Simulation summary

| formula | symmetry | case | method | result | experiment |
|---|---|---|---|---|---|
| CdSeO3 | R-3c | - | GGA-PBEsol | electronic density of states near the Fermi level (within about 0.2 eV) 0.647 states/eV per atom | - |
| ZrTi2HfN4 | #99 | - | revPBE | electronic density of states near the Fermi level (within about 0.2 eV) 0.407 states/eV per atom | - |
| HfPd2In | Fm-3m | - | r²SCAN | electronic density of states near the Fermi level (within about 0.2 eV) 0.544 states/eV per atom; avg. Fermi velocity v_F 4.851 10⁵ m/s | - |
| C40 VSi2 | - | - | r²SCAN | electronic density of states near the Fermi level (within about 0.2 eV) 0.548 states/eV per atom | - |
| ZrWN | #156 | - | GGA-PBE | electronic density of states near the Fermi level (within about 0.2 eV) 0.314 states/eV per atom; avg. Fermi velocity v_F 6.258 10⁵ m/s | - |
| RuMo | P-6m2 | - | optB88-vdW | electronic density of states near the Fermi level (within about 0.2 eV) 0.950 states/eV per atom; avg. Fermi velocity v_F 5.004 10⁵ m/s | - |
| 9R Li | #166 | strained +2.25% in shear between [11-20] and [0001] | GGA-PBEsol | electronic density of states near the Fermi level (within about 0.2 eV) 0.496 states/eV per atom; avg. Fermi velocity v_F 7.708 10⁵ m/s; polarization-averaged intraband plasma energy 6.532 eV; direction-averaged ρλ 9.533 10⁻¹⁶ Ω m²; strain energy 0.187 meV per atom; shearing stress 0.119 GPa | unstrained Li (Im-3m): plasma energy = 6.4 eV (by fitting optical data) |
| Mo | - | strained +0.75% in shear between [110] and [001] | GGA-PBE | electronic density of states near the Fermi level (within about 0.2 eV) 0.634 states/eV per atom; avg. Fermi velocity v_F 7.814 10⁵ m/s; polarization-averaged intraband plasma energy 8.572 eV; direction-averaged ρλ 6.041 10⁻¹⁶ Ω m²; strain energy 0.298 meV per atom; shearing stress 0.814 GPa | Mo (Im-3m): product of resistivity and mean free path = 6.2 10⁻¹⁶ Ω m² (film, 295 K, by Fuchs' model, Fuchs-Sondheimer fit of resistivity against thickness); unstrained Mo (Im-3m): plasma energy = 5.78 eV (from infrared Drude fit, optical) |